First-principles data

crystal & symmetry & system & lab value & method & remark & result \\
\hline
ordered Mg0.25Hg0.25Zn0.5Te0.5Se0.5 & C2, no. 5 & - & - & hybrid DFT (HSE06) & - & bulk elastic modulus 48 GPa \\
CaSrSi & F-43m, no. 216 & - & CaSrSi (Pnma): volume = 30.63 Å³/atom (diffraction) & PET-MAD-S 1.6+D3(BJ) (machine-learned potential) & - & volume 33 Å3/atom \\
Hf2ZnGa3 & R-3m & - & - & vdW-DF2 & - & volume 18 Å3/atom \\
CsCl-type RhIn & - & -2% (001) biaxial strain & - & DFT (r2SCAN) & - & mass density 11.00 g/cc; ⟨d_NN⟩ 2.776 angstrom; distance from rhodium to the closest atom in its first coordination shell 2.776 angstrom; longest Rh–neighbour distance in the first coordination sphere 2.776 angstrom; perpendicular strain ε_⊥ along the (001) normal 4.053 % \\
InAl2NP2 & Imm2, no. 44 & +3% (001) biaxial strain & - & DFT (PBEsol) & - & total energy per atom referenced to zero strain 11.77 meV atom⁻¹; average in-plane normal stress (+ tensile, − compressive) 3.411 GPa \\
TiTaNb2Mo4 & R-3m, no. 166 & fixed TiTaW2Mo4 cell & - & r²SCAN+rVV10 & - & calculated energy band gap 0.0 eV \\
AlPS4 & I-4, no. 82 & -2% (001) biaxial strain & - & r²SCAN+D4 & - & total energy per atom referenced to zero strain 1.414 meV atom⁻¹; average in-plane normal stress (+ tensile, − compressive) -0.484 GPa \\
ordered AlSb0.75As0.25 & R-3m, no. 166 & - & - & PET-OMAD-S (machine-learned potential) & - & Hill shear modulus 28.60 GPa; Young's modulus E in the Hill approximation 74.97 GPa; elastic tensor component C11 102.8 GPa; elastic tensor component C12 40.42 GPa; elastic tensor component C13 52.07 GPa; elastic tensor component C33 99.17 GPa \\
L12 PdCu3 & Pm-3m & at 3 GPa & - & DFT-LDA & without LO-TO splitting & ω_max(Γ) 268 cm^-1 \\
BaZnO2 & Cmcm & +2% biaxial strain in the (010) plane & - & DFT (r2SCAN) & - & total energy per atom referenced to zero strain 6.613 meV atom⁻¹; average in-plane normal stress (+ tensile, − compressive) 3.326 GPa \\
Sc2Pd2Zn & Immm, no. 71 & - & - & WC & - & density of states within about 0.2 eV of the Fermi energy 0.690 states/eV per atom \\
Ba2RuAlO6 & Fm-3m, no. 225 & +4.5% [110]/[001] shear strain & - & r²SCAN+SOC & not the ground state & magnetic moment 0.3 μ_B/atom \\